Be12Pt (space group I4/mmm) by AM05 → density of states N(E) averaged over approximately EF ± 0.4 eV 0.148 states/eV per atom
LaFe₃B₄O₁₂ (space group #155), (0001) in-plane biaxial strain of +1.5%, no out-of-plane cell relaxation by PBEsol+U (remark: not the ground state) → net magnetization 0.75 μ_B/atom
LaYAl2O6 (space group P-3m1), on the lattice of LaScAl2O6 by DFT (PBEsol) → average electron effective mass 0.41 m_0
Sr2HfRuO6 (space group C2/m), -2% biaxial strain in the (001) plane by DFT (PBE) → net magnetization 0.20 μ_B/atom
ordered Mg₀.₅Cd₀.₅SnO₃ (space group #146), -0.75% equibiaxial strain in (10-10) by SevenNet-0 (machine-learned potential) → strain energy Es 0.878 meV per atom, average in-plane stress (tensile positive) -1.509 GPa
CeRhAg₂In₃ (space group #115) by DFT (PBEsol) → calculated band gap 0.00 eV
magnesium sulfate (MgSO₄) (space group #82) by DFT (PBEsol) → volume 17.3 Å³/atom [expt.: MgSO4 (Pnma): volume 11.39 Å³/atom (300 K, diffraction)]
LaLuAl₂O₆ (space group #164) by DFT (r2SCAN) → directionally averaged hole effective mass (harmonic mean) 2.057 m_0
TaMoS2Te2 (space group P3m1), +0.8% biaxial strain in the (0001) plane by PBE+D3(BJ) → volume 21.4 Å³/atom
In₂GaTe₂Se (space group #156), -3% equibiaxial strain in (0001) by PET-OMAD-S (machine-learned potential) → strain energy Es 10.06 meV per atom, average in-plane stress (tensile positive) -2.053 GPa
ordered GeS₀.₅Se₀.₅ (space group #11), -2.4% uniaxial deformation along [100] by DFT (PBEsol) → calculated band gap 0.72 eV [expt.: unstrained GeS0.5Se0.5 (alloy, Pnma): band gap 1.38 eV (polarised absorption and photoreflectance)]
CsNaF2 (space group P4/mmm) by DFT (PBE) → average electron effective mass 0.54 m_0
Mg7Zr (space group Fm-3m) by DFT (PBE) (remark: doubtful) → density of states N(E) averaged over approximately EF ± 0.2 eV 0.940 states/eV per atom
PbHgSe₂ (space group #166), P = 1 GPa by DFT (LDA) → density of states N(E) averaged over approximately EF ± 0.2 eV 0.256 states/eV per atom, mean Fermi speed 6.052 10⁵ m/s
WMoS2Se2 (space group P-6m2), -4.5% biaxial strain in the (0001) plane by HSE06@PBE → calculated minimum vertical band gap 1.796 eV [expt.: WMoS2Se2 (alloy, P63/mmc): optical gap 1.74 eV (nanostructure, UV-Vis absorbance)]
Dy₄Ni₄Ge₅As₂ (space group #139) by DFT (PBE) → unit-cell parameter a 13.81 Å, lattice constant c 5.470 Å